YInN₂ [C2/m]; HSE06@PBE; calculated band gap: 1.45 eV
Sc₂InGaAl₂N₆ [P1]; DFT (PBEsol); calculated band gap: 1.97 eV
wurtzite AlN [P63mc], -0.8% biaxial strain in the (0001) plane; HSE06 hybrid DFT; calculated band gap: 5.93 eV [observed: unstrained AlN (wurtzite, P63mc): band gap 6.2 eV (300 K, direct)]
CdSbS₂Br [C2/m]; HSE06@PBE; calculated band gap: 2.28 eV
MgZnGe₂O₆ [R3], at 6 GPa; PBE0@PBE; calculated band gap: 5.93 eV
PbSi5N8 [Pm]; DFT (PBEsol); calculated band gap: 1.51 eV
HgZnS₂ [Cm], +3% uniaxial strain along [010], other dimensions held; HSE06@PBE; calculated band gap: 1.44 eV
NbCrN2 [P4/mmm], +3% uniaxial strain along [100]; DFT (PBEsol); calculated band gap: 0.00 eV
AuAlSSe [Pmm2]; PBE+D3(BJ); calculated band gap: 0.00 eV
Cu₆FeGeS₈ [F-43m]; DFT (PBEsol); calculated band gap: 0.00 eV
WMoS₂Se₂ [P3m1]; HSE06@PBE; calculated band gap: 0.83 eV [observed: WMoS2Se2 (alloy, P63/mmc): optical gap 1.74 eV (nanostructure, UV-Vis absorbance)]
Al6NP5 [C222]; DFT (PBEsol); calculated band gap: 1.02 eV